DFT results

KAcPb2Se4 [I4/mmm] by HSE06 → calculated band gap 1.5 eV
Ga2Al3P3Sb2 [R3m] by PET-OMAD-S (machine-learned potential) → heat of formation -0.3 eV per atom
Al3P2As [I-4m2] by GFN1-xTB (tight binding) → mean atomic volume 21 Å³ per atom
Ti3Ni [P4/mmm] by MACE-MPA-0 (machine-learned potential) → mean atomic volume 15 Å³ per atom
CaMgTe2 [R-3m] by GLLB-SC → orientationally averaged effective hole mass (harmonic average) 0.408 m0
MgLa2 [Cmcm] by PBEsol (remark: without LO-TO splitting) → highest Γ-point phonon frequency 194 cm⁻¹
Sc2ZnAl3 [R-3m] by r2SCAN → mean atomic volume 18 Å³ per atom
Hf3TiRh2 [P4mm], under biaxial strain of -2.25% in the (001) plane by r2SCAN (remark: without LO-TO splitting) → highest Γ-point phonon frequency 276 cm⁻¹
α-titanium by WC → density of states within about 0.2 eV of the Fermi energy 1.166 states/eV per atom, mean magnitude of the group velocity on the Fermi surface 2.637 10⁵ m/s
RuIrNiAl3 [P3m1] by SCAN → heat of formation -1.0 eV per atom
NbW2Mo5 [I4/mmm] by r²SCAN+SOC → mean atomic volume 16 Å³ per atom
Y3Sc2InN6 [Cmmm] by r2SCAN → electron effective mass m* 0.30 m0
SrCuAs [P6_3/mmc] by HISS → calculated band gap 0.9 eV
AlN [F-43m], at 3 GPa by PBEsol → mean atomic volume 10 Å³ per atom; vs experimental value: AlN (P63mc) at ambient pressure: volume = 10.43 Å³/atom (diffraction)
AlGaS2 [Cm] by rVV10 → orientationally averaged effective hole mass (harmonic average) 1.273 m0, G_VRH 17.20 GPa, Hill-averaged Young's modulus 43.54 GPa, polycrystalline Poisson's ratio ν (Hill average) 0.266
FeGeN2 [P6_3/mmc] by HSE06 → heat of formation 0.5 eV per atom
Sn2Ge3C [P3m1], under biaxial strain of +1.2% in the (10-10) plane by MACE-MPA-0 (machine-learned potential) (remark: without LO-TO splitting) → highest Γ-point phonon frequency 456 cm⁻¹
Li2CrOF5 [Cm], on the lattice of Li2MoOF5 by r2SCAN → max. atomic spin moment m_s 0.984 Bohr magnetons
RhCu3 [Pmm2] by PBEsol → heat of formation 0.1 eV per atom
V7Al [Cmmm] by HSE06 → mean atomic volume 13 Å³ per atom
Sc3CuO6 [P-1], +3% (010) biaxial strain, out-of-plane dimension fixed by PBEsol (remark: doubtful) → static dielectric constant ε_0 24
AlB2-type titanium diboride [P6/mmm] by AM05 → wavenumber of the lowest-lying optical phonon at the Brillouin zone centre (negative if imaginary) 532.2 cm⁻¹
AgIn2S3I [Cm] by r²SCAN+SOC → electron effective mass m* 0.21 m0
Zr3Ti3Al2Si [P-62m] by LDA → density of states within about 0.2 eV of the Fermi energy 1.261 states/eV per atom
Mo3WS4Se4 [P1] by r²SCAN+D3(BJ) → average distance from W to its 6 nearest neighbors 2.463 Å
CoPdNi2 [R3m], under biaxial strain of +1.2% in the (0001) plane by HISS (remark: doubtful: the cell isn't fully relaxed) → net spin moment 1.0 Bohr magnetons per atom
Ta2O5 [Pmmn], on the lattice of V2O5 by rVV10 → mean nearest-neighbour distance 1.837 Å, average distance from the Ta site to its 5 nearest neighbors 1.931 Å
Sc2CdGa [Fm-3m] by r2SCAN → wavenumber of the lowest-lying optical phonon at the Brillouin zone centre (negative if imaginary) 131.8 cm⁻¹
KYIn2I5Cl [P1] by r2SCAN → orientationally averaged effective hole mass (harmonic average) 1.329 m0, largest normal-mode wavenumber at the simulation cell's Brillouin-zone center 247.1 cm⁻¹, ΔE_mix vs. R3 KYIn2Cl6 and R3 KYIn2I6 0.327 meV/atom
Mg5Y3 [I4/mmm] by PBEsol → elastic stiffness coefficient c33 56.48 GPa, elastic stiffness coefficient c44 43.47 GPa, polycrystalline Poisson's ratio ν (Hill average) 0.255, longitudinal sound speed in the polycrystalline material 4.912 km/s, polycrystalline shear wave velocity 2.817 km/s, θ_D^el 316.9 K
CoPt2NiSi2 [R3m] by PBEsol → density of states within about 0.2 eV of the Fermi energy 0.329 states/eV per atom, G_VRH 71.43 GPa, Hill-averaged Young's modulus 192.4 GPa, elastic stiffness coefficient c11 340.3 GPa, elastic stiffness coefficient c12 175.4 GPa, elastic stiffness coefficient c13 175.9 GPa
LaCuO2 [P6_3/mmc] by r2SCAN (remark: doubtful: two programs disagree under PBEsol) → orientationally averaged effective hole mass (harmonic average) 2.088 m0